crystal, symmetry, lab value, method, remark, result
Al3InAs3Sb, Cm, -, GGA-PBEsol, -, calculated density 4.403 g/cm3; mean nearest-neighbour (NN) spacing 2.500 angstrom; lattice parameter along the a axis 13.81 angstrom; cell parameter along the b axis 4.170 angstrom; lattice parameter c 7.205 angstrom; lattice angle β of the conventional cell 99.82 degrees
L10 PdAg, P4/mmm, -, GGA-PBE, -, calculated density 10.82 g/cm3; mean nearest-neighbour (NN) spacing 2.838 angstrom; mean Ag–neighbor distance (12 nearest neighbors) 2.855 angstrom; mean Pd–neighbor distance (12 nearest neighbors) 2.855 angstrom
Mn7VCN, P4/mmm, -, DFT-LDA, doubtful, calculated density 7.647 g/cm3; mean nearest-neighbour (NN) spacing 1.977 angstrom; lattice parameter along the a axis 5.161 angstrom; lattice parameter c 3.763 angstrom; mean N–neighbor distance (6 nearest neighbors) 1.826 angstrom; mean C–neighbor distance (6 nearest neighbors) 1.861 angstrom
Li2H2SO5, P21, "density 2.06 g/cm³ (given as specific gravity), a = 5.448, b = 4.834, c = 8.141 Å (single crystal, 90 K, single-crystal X-ray diffraction, on the paper's own axes)", GGA-PBEsol, -, calculated density 2.062 g/cm3; mean nearest-neighbour (NN) spacing 1.430 angstrom; lattice parameter along the a axis 5.490 angstrom; cell parameter along the b axis 4.793 angstrom; lattice parameter c 8.179 angstrom; lattice angle β of the conventional cell 106.7 degrees
Li2SiO3, Cmc21, "density 2.52 g/cm³, a = 9.36, b = 5.395, c = 4.675 Å (diffraction, on the paper's own axes)", GGA-PBEsol, -, calculated density 2.534 g/cm3; mean nearest-neighbour (NN) spacing 1.726 angstrom; lattice parameter along the a axis 9.391 angstrom; cell parameter along the b axis 5.382 angstrom; lattice parameter c 4.666 angstrom; mean Si–neighbor distance (4 nearest neighbors) 1.649 angstrom
Fe2AlCo3, P-3m1, -, GGA-PBEsol, -, calculated density 7.789 g/cm3; mean nearest-neighbour (NN) spacing 2.430 angstrom; lattice parameter along the a axis 3.982 angstrom; lattice parameter c 4.899 angstrom; mean Fe–neighbor distance (8 nearest neighbors) 2.438 angstrom; mean Al–neighbor distance (8 nearest neighbors) 2.451 angstrom
MgCd5O6, P31m, -, GGA-PBEsol, -, calculated density 6.106 g/cm3; mean nearest-neighbour (NN) spacing 2.101 angstrom; lattice parameter along the a axis 6.169 angstrom; lattice parameter c 5.631 angstrom; mean Cd–neighbor distance (4 nearest neighbors) 2.198 angstrom
Al3Rh2Ir, P-3m1, -, GGA-PBE, -, calculated density 9.753 g/cm3; mean nearest-neighbour (NN) spacing 2.601 angstrom; lattice parameter along the a axis 4.251 angstrom; lattice parameter c 5.210 angstrom; mean Ir–neighbor distance (8 nearest neighbors) 2.605 angstrom; mean Rh–neighbor distance (8 nearest neighbors) 2.604 angstrom
BiY2Sb, P4/mmm, -, GGA-PBE, -, calculated density 6.861 g/cm3; mean nearest-neighbour (NN) spacing 3.134 angstrom; mean Bi–neighbor distance (6 nearest neighbors) 3.134 angstrom; mean Sb–neighbor distance (6 nearest neighbors) 3.134 angstrom
Cd4Se2STe, Pm, -, GGA-PBEsol, -, calculated density 5.596 g/cm3; mean nearest-neighbour (NN) spacing 2.601 angstrom; lattice parameter along the a axis 6.085 angstrom; cell parameter along the b axis 4.324 angstrom; lattice parameter c 8.654 angstrom; lattice angle β of the conventional cell 90.04 degrees
ZrHfSr2O6, C2/m, -, GGA-PBE, -, calculated density 6.392 g/cm3; mean nearest-neighbour (NN) spacing 2.179 angstrom; lattice parameter along the a axis 10.08 angstrom; cell parameter along the b axis 5.846 angstrom; lattice parameter c 5.855 angstrom; lattice angle β of the conventional cell 125.5 degrees
InAl3, I4/mmm, -, GGA-PBE, -, calculated density 4.226 g/cm3; mean nearest-neighbour (NN) spacing 2.977 angstrom; lattice parameter along the a axis 4.211 angstrom; lattice parameter c 8.676 angstrom; mean In–neighbor distance (12 nearest neighbors) 3.008 angstrom; mean Al–neighbor distance (12 nearest neighbors) 3.008 angstrom